First-principles data

We ran B3LYP on tetragonal zinc(II) bromide [I41/acd, tetragonal] (remark: it relaxed far from the starting structure) and found that its theoretical band-gap energy is 5.0 eV.
When orthorhombic chromium(III) oxide chloride [Pmmn, orthorhombic] is calculated with r2SCAN0, the theoretical band-gap energy is 4.8 eV. As measured, it has a band gap of 2.8 eV (bulk).
We ran r2SCANh on monoclinic K3Cr2P3S12 [P21/c, monoclinic] and found that its theoretical band-gap energy is 3.0 eV.
When PbBrF [P4/nmm] is calculated with r2SCAN0, the theoretical band-gap energy is 4.5 eV.
When Bi2CdS4 [C2/m] (on the r2SCAN+rVV10 structure) is calculated with an optimally tuned hybrid with spin-orbit coupling, the theoretical band-gap energy is 1.5 eV.
When orthorhombic Cs2ZnGe3Se8 [P212121, orthorhombic] is calculated with DFT-PBE, the theoretical band-gap energy is 1.4 eV. As measured, Cs2ZnGe3Se8 (P212121) has a band gap of 2.31 eV (orthorhombic).
We ran revPBE+D3 on tetragonal anhydrous lithium hydroxide [P4/nmm, tetragonal] and found that its theoretical band-gap energy is 4.7 eV.
When HoCoO3 [Pnma] is calculated with HSEsol (remark: 4f levels left out), the theoretical band-gap energy is 3.1 eV.
We ran PBEsol-1/2 on orthorhombic silver metaniobate [Pbcm, orthorhombic] (structure from r2SCAN relaxation) and found that its theoretical band-gap energy is 3.5 eV. Experimentally, it has an optical gap of 2.8 eV (roughly, at an unstated temperature, by optical absorption, on a polycrystal).
We ran HSEsol on chalcopyrite copper aluminium ditelluride and found that its theoretical band-gap energy is 2.2 eV. In the lab, it shows a band gap of 2.06 eV.
When monoclinic sodium trihydrogen selenite [P21/c, monoclinic] is calculated with r2SCAN0, the theoretical band-gap energy is 7.0 eV. In experiments on it, the optical gap is 4.95 eV (α, single crystal, 293 K, optical absorption edge).
When Sr2CdGe2OS6 [P-421m] (on the r2SCAN structure) is calculated with DFT-HSE06, the theoretical band-gap energy is 3.6 eV. Measurements on it find a band gap of 3.62 eV (tetragonal).